Simulation summary

Formula, Symmetry, System, Method, Volume per atom [Å³ per atom], measured
CrVO4-type indium phosphate, -, -, DFT-HSE06, 12.3, volume = 11.75 Å³/atom (diffraction)
Hf3Y4O12, P-1, -, DFT-r2SCAN, 13.1, -
Fe2Cr3S6, P31m, -, DFT-PBE, 16.9, -
AlZnNaAs2, I-4m2, -, DFT-r2SCAN, 22.0, -
NaLaC2O6, Pmc21, -, PBE0, 13.0, -
BiCuF6, P1, -, DFT-r2SCAN, 12.5, -
Tl2SiCl6, P-3m1, -, r2SCAN+rVV10, 24.7, -
Mn2O7Se2, C2, -, r2SCAN+U+rVV10, 14.9, -
ScBe2CN, C2/m, -, DFT-r2SCAN, 8.7, -
MnCo2Se4, Fd-3m, -, DFT-r2SCAN, 18.8, -
Lu2ReOs3, P63/mmc, no spin, DFT-r2SCAN, 17.4, -
NaLaAsH, P-6m2, -, DFT-PBE, 19.5, -
FeMnYO4, C2/m, -, DFT-r2SCAN, 12.6, -
TiFe7O12, Cm, -, r2SCAN+U, 10.8, -
Ni7Co2Ta, P4/nmm, -, DFT-r2SCAN, 11.2, -
TiSrBaO4, P21, -, DFT-r2SCAN, 19.1, -
GdIr2GeSi, I4mm, -, DFT-r2SCAN, 17.1, -
ferric oxide, Pnma, -, DFT-PBE, 17.3, Fe2O3 (R-3c): volume = 10.06 Å³/atom (diffraction)
Pb3TiZr4, Cmcm, -, DFT-PBE, 23.3, -
Tl3Li2Cs3Br12, P-4m2, -, r2SCAN+rVV10, 31.9, -
CoNa2RbO2, I4/mmm, -, DFT-r2SCAN, 16.9, -
PdY, Cmcm, -, DFT-r2SCAN, 22.3, -
MnLiF4, C2/c, -, r2SCAN+U+rVV10, 10.6, -
Cr2Lu3Cs5S10, C2/m, -, r2SCAN+rVV10, 25.5, -